Calculated properties

CuInBi in P63mc, on the lattice of AuInBi; PBEsol; lowest q = 0 optical phonon frequency ν_opt (minus sign if imaginary): 25.42 cm^-1
Ag2HgBr2I2 in P1; evGW@r2SCAN; calculated bandgap energy: 3.23 eV
tetragonal Mg5Se2Te3 in I-4m2, tetragonal, +0.8% uniaxial strain along [001]; PBEsol; strain-induced change in total energy: 0.108 meV/atom; uniaxial stress σ (positive in tension): 0.145 GPa
monoclinic Hf3ZrGe4 in Cm, monoclinic; r²SCAN; DOS within ~0.4 eV of E_F: 0.344 states/eV per atom; frequency of the highest optical mode at Γ in the computed cell: 263.3 cm^-1; energy relative to the composition-weighted average of ZrGe and HfGe in their Cmcm forms: 0.710 meV/atom
tetragonal CoSn2 in I4/mcm, tetragonal, +2.4% uniaxial strain along [100], other dimensions held; LDA+SOC; DOS within ~0.2 eV of E_F: 0.520 states/eV per atom
tetragonal Sc2AuZn in P4/mmm, tetragonal; r²SCAN; ρλ perpendicular to the c-axis: 28.81 10⁻¹⁶ Ω m²; c-axis resistivity–mean free path product: 12.02 10⁻¹⁶ Ω m²
orthorhombic AlTaO4 in Cmmm, orthorhombic; PBEsol; Hill shear modulus: 124.1 GPa; polycrystalline Young's modulus (Hill): 315.1 GPa; Poisson's ratio (Hill): 0.269; longitudinal sound speed in the polycrystalline material: 7.356 km s⁻¹; shear sound speed (polycrystalline): 4.132 km s⁻¹
rhombohedral Ga5Al3P8 in R3m, rhombohedral; r²SCAN; harmonic average of the effective mass of holes over crystal directions: 0.329 mₑ
orthorhombic Al3PAsSb in C222_1, orthorhombic; PET-OMAD-S (machine-learned potential); V/N: 23.8 Å³/atom
trigonal V3TiC2Ge2 in P3m1, trigonal; r2SCAN+SOC (remark: doubtful); DOS within ~0.2 eV of E_F: 0.578 states/eV per atom
Sc2PbTiO6 in R3, +3.6% biaxial strain in the (0001) plane; SOGGA; orientationally averaged electronic relative permittivity ε_r,∞: 6.279; polarization-averaged long-wavelength refractive index: 2.506; optical birefringence (extraordinary minus ordinary): -0.136
cubic Ba2LuNbO6 in Fm-3m, cubic; BEEF-vdW; ΔH_f: -3.21 eV per atom
orthorhombic S in Cmme, orthorhombic, at 1.5 GPa; HSE06+D3 (remark: without LO-TO splitting); top zone-centre optical mode: 779 cm^-1 [expt.: S (orthorhombic (rhombic), Fddd) at ambient pressure: highest zone-centre phonon 473 cm⁻¹ (polycrystal, 300 K, Raman-active Ag internal mode, Raman scattering)]
monoclinic Ge5C3 in Cm, monoclinic, +1% biaxial strain in the (001) plane; GFN1-xTB (tight binding); V/N: 15.6 Å³/atom
IrAgCuGa in F-43m; HSEsol+SOC; calculated bandgap energy: 0.00 eV
SrMg2Si2 in I4/mmm; HSE06 (remark: doubtful: it includes the strain energy of another functional's geometry); ΔH_f: -0.35 eV per atom
trigonal WZrS2Se2 in P3m1, trigonal, -0.8% biaxial strain in the (0001) plane; rVV10; DOS within ~0.2 eV of E_F: 0.291 states/eV per atom; strain-induced change in total energy: 1.681 meV/atom; mean in-plane stress (negative in compression): -1.579 GPa
tetragonal SrRh2As2 in I4/mmm, tetragonal; PBEsol; single-crystal elastic constant C33: 89.71 GPa; single-crystal elastic constant C44: 24.83 GPa; Poisson's ratio (Hill): 0.324; longitudinal sound speed in the polycrystalline material: 4.168 km s⁻¹; shear sound speed (polycrystalline): 2.128 km s⁻¹; elastic Debye temperature θ_D: 264.5 K
AgCu5 in P4/mmm; WC (remark: without LO-TO splitting); top zone-centre optical mode: 282 cm^-1
defect chalcopyrite CdIn2Te4 in I-4, at 4 GPa; PET-MAD-S 1.6 (machine-learned potential); V/N: 32.1 Å³/atom [expt.: CdIn2Te4 (I-4) at ambient pressure: volume 34.10 Å³/atom (diffraction)]
Mn6Bi3Se2S in C2/m; HSE06 (remark: not the ground state); DOS within ~0.4 eV of E_F: 0.189 states/eV per atom; spin polarization around the Fermi energy: 19.60 %; largest atomic spin magnetic moment: 4.582 μB; energy relative to the composition-weighted average of Mn2BiS and Mn2BiSe in their R-3m forms: 1.838 meV/atom
monoclinic GeH4 in C2/c, monoclinic, at 8 GPa; HSE06; calculated lowest direct band-gap energy E_dir: 6.024 eV
monoclinic NbMoS4 in Pm, monoclinic; r²SCAN; calculated bandgap energy: 0.00 eV
monoclinic Lu4InGaN6 in P2/m, monoclinic; HSE06; calculated density: 10.62 g/cm³; mean nearest-neighbour distance: 2.299 angstrom; lattice parameter a: 5.746 angstrom; lattice parameter b: 3.320 angstrom; length of lattice vector c: 7.938 angstrom; conventional unit cell angle β: 90.11 deg
HgCd3STe3 in R3m; r²SCAN; lowest q = 0 optical phonon frequency ν_opt (minus sign if imaginary): 19.10 cm^-1
Pt2CuAl in Pmmm; PBEsol; bulk modulus: 220 GPa
tetragonal MnRh2Al3 in P4/mmm, tetragonal, -1.5% biaxial strain in the (001) plane; PBEsol+DMFT; calculated bandgap energy: 0.00 eV
orthorhombic V2PtSi2 in Immm, orthorhombic; r2SCAN+rVV10; V/N: 13.6 Å³/atom
orthorhombic ScBiO4 in Cmmm, orthorhombic; PBEsol; elastic Debye temperature θ_D: 461.7 K
tetragonal MgCu2GeTe4 in I-42m, tetragonal, at 4 GPa; PBEsol (remark: without LO-TO splitting); top zone-centre optical mode: 286 cm^-1
orthorhombic WMo2Pt in Ama2, orthorhombic; PET-MAD-S 1.6 (machine-learned potential) (remark: without LO-TO splitting); top zone-centre optical mode: 225 cm^-1
hexagonal CaYB4 in P6/mmm, hexagonal; BEEF-vdW; calculated bandgap energy: 0.00 eV